Calculated properties

formula; space group; system; experiment; method; remark; result
Ca3GeO; R-3m; -; Ca3GeO (Imma): band gap = 0.8 eV (powder, diffuse reflectance), optical gap = 0.8 eV (from a Tauc plot for a direct gap, at room temperature, by diffuse reflectance, on a pressed powder); HSE06; -; "calculated smallest valence-to-conduction band separation at the same k-point 1.23 eV; calculated band gap in the presence of spin-orbit coupling 1.19 eV; crystallographic density Dx 3.26 g cm⁻³; E_compound − E_competing phases 29 meV atom⁻¹"
WRh2Zn; Fm-3m; -; -; r²SCAN; -; cell volume per atom 14.3 Å^3/atom
Be2GeSiAs4; I-4; interstitial H; -; r2SCAN+rVV10; -; "H–host binding energy for a single guest atom -1.76 eV; volume change on inserting one H atom 5.3 Å^3; M_tot(host cell + one H atom) − M_tot(host cell) 0.00 Bohr magnetons"
Ge7As5; Pbam; -; -; HSE06; -; calculated E_gap 1.77 eV
Lu2SeS2; Fddd; chlorine atom occupying a sulfur lattice site; -; a hydrogen-like model (on r2SCAN+rVV10's band mass); a hydrogen-like estimate; "HSE06 energy separation between the deepest defect level and the nearest band edge 0.03 eV; EC − ED for Cl (HSE06) 0.03 eV"
LiTa3Os4; I4/mmm; (114) facet; -; r²SCAN; -; γ_surf 3.11 J m-2
LaMg2Ru; Cmcm; (010) surface; -; RPBE; -; "ΔE_OH* (RPBE) -1.64 eV; adsorption energy of atomic chlorine at the GGA-RPBE level -2.37 eV; difference in adsorption energy (Cl minus OH) calculated with the RPBE functional -0.73 eV"
RbZrTi4NbSi10As2; Imm2; compare: mixture; -; BEEF-vdW; -; "energy of formation ΔEf at the BEEF-vdW level -0.559 eV/atom; BEEF-vdW ensemble spread in E_form 0.151 eV/atom; uncertainty in the energy above the competing-phase mixture 13 meV atom⁻¹; share of ensemble functionals that energetically favor it over the mixture of competing phases 0.00 %"
La16RuBi11Te4; I4/mmm; -; -; r2SCAN+rVV10; -; cell volume per atom 35.1 Å^3/atom
CsCo3S4; P6/mmm; -; -; r²SCAN; the magnetic order is undecided; magnetic moment 0.50 μ_B/atom
Ag2ZnF4; Fd-3m; -; -; r²SCAN; -; heat of formation -1.71 eV/atom
K2Sc6Se9; P-31m; -; -; r²SCAN; -; bulk modulus K 43 GPa
Zr3TeO8; Pca2_1; -; -; G0W0 with spin-orbit coupling; -; calculated E_gap 4.42 eV
LaBe3N3; Pm-3n; -; -; HSE06; -; calculated E_gap 2.69 eV
In2Se2S; I41/amd; -; -; HSE06; -; calculated smallest valence-to-conduction band separation at the same k-point 1.48 eV
Ni5Pd; Cmmm; (010) facet; -; r²SCAN; -; γ_surf 2.16 J m-2
Ni7CoOSe15; P1; -; -; HSE06; -; calculated E_gap 0.82 eV
In2SnBi; P4mm; (100) surface; -; r2SCAN+rVV10; -; γ_surf 0.49 J m-2
Li2CuAsS4; I-4; (100) facet; -; r²SCAN; -; γ_surf 0.47 J m-2
Ti4C3N; Pm-3m; -; -; PBEsol; -; "crystallographic density Dx 5.16 g cm⁻³; E_compound − E_competing phases -3 meV atom⁻¹; density of states at the Fermi level 0.24 per eV per atom"
Hf2Co3Ga; P6_3/mmc; -; -; r²SCAN; -; heat of formation -0.37 eV/atom
VGeSi; P3212; -; -; r²SCAN; -; "crystallographic density Dx 6.24 g cm⁻³; E_compound − E_competing phases 109 meV atom⁻¹; cohesive energy per atom 4.65 eV/atom; density of states at the Fermi level 0.45 per eV per atom"
Sc3HfN4; R-3m; -; -; r²SCAN; -; magnetic moment 0.00 μ_B/atom
Na2Ti4O9; C2/m; -; -; PBEsol; -; "shear modulus 51 GPa; Young's modulus E 136 GPa"